Crystal	Symmetry	Case	Functional	Remark	Result	experiment
ZrTiAg	I4mm	+2% uniaxial strain along [100]	HSE06	-	D(E) averaged from about 0.2 eV below to about 0.2 eV above E_F 0.351 states/eV per atom; average band velocity magnitude at E_F 5.082 10⁵ m/s; elastic strain energy 2.671 meV per atom; σ (uniaxial, tension positive) 2.346 GPa	-
PdCu₂	C2/m	at 8 GPa	PET-OMat-S (machine-learned potential)	-	lowest Γ-point phonon frequency excluding acoustic modes (imaginary reported as negative) 114.7 cm⁻¹	-
LiMnO₂	P2/c	-	r²SCANh	-	magnetic moment 0.0 μB/atom	-
Ti2TaCd	Fm-3m	-	r2SCAN	doubtful: two programs disagree under PBEsol	λ 0.811	-
Sn4SiGe3	Cm	-	r²SCAN+rVV10	-	average volume per atom 28 A^3/atom	-
GaAl6BN8	P-4m2	-	mBJ	-	conduction-band effective mass 0.50 m₀	-
CdSiSb2	I-42d	-	PET-OMAD-S (machine-learned potential)	-	G_VRH 22.03 GPa; E_VRH 57.54 GPa; C11 70.09 GPa; C12 40.07 GPa; C13 40.13 GPa; C33 63.67 GPa	-
W₂NiAl₃	R3̄m	-4.5% [0001] uniaxial strain	LAK	-	D(E) averaged from about 0.2 eV below to about 0.2 eV above E_F 0.355 states/eV per atom	-
K₂CdSiTe₄	I4̄2m	-	PET-OMAD-S (machine-learned potential)	-	lowest Γ-point phonon frequency excluding acoustic modes (imaginary reported as negative) 39.78 cm⁻¹	-
ordered Ga₀.₅Al₁.₅NP	P3m1	under biaxial strain of +4.5% in the (0001) plane, other dimensions fixed	PBEsol	-	lowest Γ-point phonon frequency excluding acoustic modes (imaginary reported as negative) 84.92 cm⁻¹	-
Ca2PdAu	Fm-3m	-	PBEsol	-	average volume per atom 22 A^3/atom	-
ScAu₅	P4/mmm	-	PET-OMAD-S (machine-learned potential)	without LO-TO splitting	ω_max(Γ) 233 cm⁻¹	-
ordered BeSn₀.₅Si₀.₅As₂	I4̄	-0.8% isotropic strain within the (110) plane	HSE06	-	(110) out-of-plane strain 0.376 %	-
NbNiCd	F4̄3m	-	r2SCAN	-	ρ 8.320 g cm⁻³; average nearest-neighbor distance 2.577 angstrom; unit-cell parameter a 5.951 angstrom; ⟨d_NN⟩ (Cd site, 4-fold coordination) 2.577 angstrom	-
CoCuIn₃	P3m1	-	SCAN	doubtful: it includes the strain energy of another functional's geometry	ΔE_f 0.0 eV/atom	-
In4S4TeSe	Imm2	-	TPSSh	-	calculated energy band gap 2.3 eV	-
Ir2PdGa3	P4/mmm	-	PBEsol	-	average volume per atom 14 A^3/atom	-
ordered ZrS₀.₅Se₀.₅Te	P3m1	at 0.5 GPa	r2SCAN	-	D(E) averaged from about 0.2 eV below to about 0.2 eV above E_F 0.133 states/eV per atom	-
Ba₂ZnF₆	P3̄m1	-	HSE06	-	ΔE_f -3.5 eV/atom	-
Zn₂PdNi	P4/mmm	-	r2SCAN	without LO-TO splitting	ω_max(Γ) 245 cm⁻¹	-
Fe2Co3Si	P-3m1	-	r2SCAN	-	ΔE_f -0.4 eV/atom	-
PdGeS₄	C2/m	-	rVV10	-	conduction-band effective mass 0.50 m₀	-
Sr₂PtP	Amm2	-	PET-OMat-S (machine-learned potential)	-	average volume per atom 27 A^3/atom	-
Ga2AlN2P	P3m1	-2% biaxial strain in the (11-20) plane	PET-OMAD-S (machine-learned potential)	-	average volume per atom 13 A^3/atom	-
Pd5Pb	R32	-	r2SCAN	-	average volume per atom 16 A^3/atom	-
ordered InP₀.₆Sb₀.₄	I4̄m2	-	PET-OMAD-S (machine-learned potential)	without LO-TO splitting	ω_max(Γ) 296 cm⁻¹	-
CS₁₄	R3̄m	at 3 GPa	BEEF-vdW	-	lowest Γ-point phonon frequency excluding acoustic modes (imaginary reported as negative) 33.29 cm⁻¹	-
In2S3	I41md	-	r2SCAN	without LO-TO splitting	ω_max(Γ) 353 cm⁻¹	In2S3 (tetragonal defect spinel, I41/amd): highest zone-centre phonon = 367 cm⁻¹ (Raman scattering)
Al3N2As	P3m1	-	TPSS	-	ΔE_f -0.8 eV/atom	-
Sr₃N₂	C2/m	-	optPBE-vdW	-	average volume per atom 22 A^3/atom	-
hexagonal diamond Si	P63/mmc	-	SCC-DFTB (tight binding)	without LO-TO splitting	ω_max(Γ) 509 cm⁻¹	highest zone-centre phonon = 516 cm⁻¹ (4-layer polytype, powder, Raman at room temperature)
B3 MgS	-	-	PET-MAD-S 1.6 (machine-learned potential)	-	lattice thermal conductivity (κ_xx + κ_yy + κ_zz)/3 at room temperature 48.33 W/(m K); κ_l,avg (300 K, no isotope scattering) 51.45 W/(m K)	-